Calculated properties

crystal & space group & system & functional & remark & result & observed \\
\hline
trigonal Ag$_{2}$Cu$_{7}$ & P$\bar{3}$1m & - & SevenNet-l3i5 (machine-learned potential) & without LO-TO splitting & highest optical phonon frequency at Γ 231 cm-1 & - \\
orthorhombic V$_{2}$MoO$_{8}$ & Cmm2 & -1% equibiaxial strain in (010) & evGW0@PBEsol & - & computed E$_{gap}$ 2.41 eV & - \\
Pd3SeS5 & R3 & +2% biaxial strain in the (0001) plane & rev-vdW-DF2 & - & volume per atom 17.9 Å^3/atom & - \\
tetragonal SrPbTe$_{2}$ & P4/mmm & - & PET-OMAD-S (machine-learned potential) & - & ΔE$_{f}$ -1.05 eV per atom & - \\
hexagonal Ti$_{3}$Te$_{4}$ & P6$_{3}$/m & - & DFT-r2SCAN & - & volume per atom 26.7 Å^3/atom & - \\
hexagonal KSrCO$_{3}$F & P$\bar{6}$m2 & -3% equibiaxial strain in (0001) & HSE06@PBE & - & computed direct band gap 6.092 eV & unstrained KSrCO3F (P-6m2): optical gap 6.36 eV (single crystal, UV transmission cut-off wavelength) \\
tetragonal TiCo$_{3}$Al$_{2}$ & P4/mmm & - & MACE-MPA-0 (machine-learned potential) & - & elastic tensor component C$_{44}$ 113.8 GPa; ν$_{H}$ 0.284; speed of sound (longitudinal, polycrystalline) 6.761 km s⁻¹; isotropic aggregate V$_{S}$ 3.715 km s⁻¹; θ$_{D}$ from elastic constants 536.0 K & - \\
Fe4Sn5Si3 & C2 & - & DFT-r2SCAN & - & computed E$_{gap}$ 0.00 eV & - \\